Simulation summary

With r²SCAN, we obtain for D023 HfAl3 (I4/mmm) (remark: doubtful) a density of states N(E) averaged over approximately E_F ± 0.4 eV of 0.233 states/eV per atom.

When bulk CdCl2 (R-3m) is measured, the band gap is 6.4 eV (single crystal, near-normal-incidence reflectance). Calculations on a nanosheet of CdCl2 (R-3m) (2 layers) with PBEsol yield a computed bandgap energy of 3.66 eV.

Calculations on an I substitutional on S (I_S) (next to 3 Ta) in WTaS4 (P-6m2) (1 in 16) with PBE+D3(BJ) yield a density of states N(E) averaged over approximately E_F ± 0.4 eV of 0.254 states/eV per atom.

When bulk Ge2SSe (alloy, Pnma) is measured, the smallest direct gap is 1.38 eV (polarised absorption and photoreflectance). Calculations on a sheet of Ge2SSe (Pmc21) (4 layers) with HSE06@PBE yield a computed lowest direct band-gap energy E_dir of 1.357 eV.

With PBEsol, we obtain for a Nb substitutional on Mo (Nb_Mo) in a sheet of MoSe2 (25% Nb) a geometric thickness (center to center of the outermost atoms) of 3.368 Å, a mean dopant–neighbour distance over the 6 closest atoms of 2.559 Å and a per-atom area change ΔA/A_0 of 1.746 %.

With PBE+D3(BJ), we obtain for a neutral Sb-on-Se antisite (Sb_Se) (6-fold site) in BiSbSeTe2 (Cm) (30-atom cell, from the pure elements) a defect formation enthalpy ΔH_f of 1.24 eV.

Calculations on SnPbZrTiO6 (R3m) with revPBE+U yield a Debye temperature (elastic) of 284.1 K.

With HSE06, we obtain for the (11-20) surface of AlGa2As3 (P3m1) (10.1 Å film) a valence band maximum below the vacuum level of 5.51 eV.

With PBEsol, we obtain for a thin film exposing the (110) face of MgO (about 12 Å thick, with Cu for the outermost Mg) an electron work function of 5.99 eV.

With LDA, we obtain for the (1 1 0) surface of NbTaC2 (P4/mmm) (8.9 Å film) a nearest-neighbor distance averaged over all atoms of 2.112 Å, a film thickness (nucleus to nucleus) of 6.696 Å and a minimum distance between any two atoms of 2.024 Å.

With r2SCAN+rVV10, we obtain for the (11-20) surface of BaCO3 (R3m) (10.8 Å film) an electron affinity (EA) of 0.87 eV.

With LDA, we obtain for the (0 0 1) surface of FeSi-type RuSi (P213) (4.7 Å film) an electron work function of 4.88 eV.

Calculations on the neutral C vacancy (V_C) (6-fold site) in rhombohedral Al4C3 (under -1.5% of biaxial strain in the (0001) plane, 28-atom cell, C-rich) with TPSS (remark: doubtful: it includes the strain energy of another functional's geometry) yield a defect formation enthalpy ΔH_f of 3.07 eV.

With PBEsol, we obtain for the (11-20) surface of MgGaInO4 (R3m) (6.7 Å film) an electron affinity (EA) of 4.28 eV.

Calculations on a Zn substitutional on Ga (Zn_Ga) (site 4 of 4) in Ga4Te2SeS (P3m1) (1 in 16) with PBE+D3(BJ) yield a substitution energy E_sub of 0.67 eV.

When BP (F-43m) is measured, the smallest direct gap is 4.25 eV (film, photo- and electroreflectance). Calculations on wurtzite BP (P63mc) with HSE06 yield a computed lowest direct band-gap energy E_dir of 3.635 eV.

When Ni (Fm-3m) is measured, the bulk modulus is 177.3 GPa (soft). With EAM (force field), we obtain for face-centered cubic Ni a bulk modulus of 181 GPa.

With PBE0@PBE, we obtain for the (1 1 0) surface of rock-salt NaH (8.5 Å film) a computed bandgap energy of 4.28 eV.

Calculations on a Bi substitutional on Si (Bi_Si) in WGeSi (I4mm) (1 in 9) with PBEsol yield a density of states N(E) averaged over approximately E_F ± 0.4 eV of 0.227 states/eV per atom.

With RPBE, we obtain for the (0 0 1) surface of PtCoSi2 (P21) (4.7 Å film) an electron work function of 4.91 eV.

Calculations on the (1 0 0) surface of ReMo2 (Fmmm) (6.2 Å film) with LDA (remark: doubtful: it includes the strain energy of another functional's geometry) yield a surface formation energy of 3.37 J/m^2.

With PBE, we obtain for the neutral Sc vacancy (V_Sc) (5-fold site) in ZnSc2O4 (R3m) (28-atom cell) a mean outward relaxation of the nearest neighbours around the defect of 0.223 Å and a maximum displacement of a host atom from its unrelaxed position of 0.805 Å.

Calculations on WMoSTe3 (P3m1) with rev-vdW-DF2 yield a cell parameter a of 3.441 Å and a length of lattice vector c of 13.62 Å.

With PBE, we obtain for P substituting for Ge in Si2GeSn (P3m1) (1 in 9) (remark: doubtful: it includes the strain energy of another functional's geometry) a substitution energy E_sub of -0.07 eV.

As measured, PtSe2 (P-3m1) has a = 3.72, c = 5.06 Å (CdI2 type (C6)) and a density of 9.53 g/cm³. With PBE+D3(BJ), we obtain for CdI2-type PtSe2 a cell parameter a of 3.772 Å, a length of lattice vector c of 4.824 Å, a density of 9.861 g cm⁻³, a nearest-neighbor distance averaged over all atoms of 2.526 Å and an average distance from Se to its 3 nearest neighbors of 2.526 Å.

Calculations on a sheet of In3GaS4 (Cm) (2 layers) with PBE+D3(BJ) (remark: doubtful) yield an electron affinity (EA) of 4.78 eV.

With PBE, we obtain for PtFeGeSi (P21) (remark: doubtful) a polycrystalline shear modulus in the Voigt-Reuss-Hill approximation of 41.89 GPa, a VRH-averaged elastic modulus E of 110.1 GPa, a Poisson's ratio from the Hill-averaged bulk and shear moduli of 0.314, a longitudinal wave speed c_L in a polycrystal of 3.873 km/s, a speed of sound (shear waves, polycrystal) of 2.016 km/s and a Debye temperature (elastic) of 277.6 K.

Calculations on BaSrTi2O6 (Amm2) with PBE yield a cell parameter a of 7.918 Å, a lattice constant b of 5.692 Å and a length of lattice vector c of 5.727 Å.

With LDA, we obtain for a neutral Si vacancy (site 2 of 4) in CoPt2NiSi4 (Pm) (32-atom cell, from the pure elements) (remark: doubtful: it includes the strain energy of another functional's geometry) a defect formation enthalpy ΔH_f of 3.11 eV.

With LDA, we obtain for InGaSb2 (P3m1) a cell parameter a of 4.409 Å and a length of lattice vector c of 7.294 Å.

Calculations on a sheet of MoTe2 with r²SCAN yield an electron affinity (EA) of 3.68 eV.

Calculations on the (0 1 0) surface of AlInN2 (Pmc21) (5.8 Å film) with HSE06@PBE yield an electron affinity (EA) of 3.79 eV.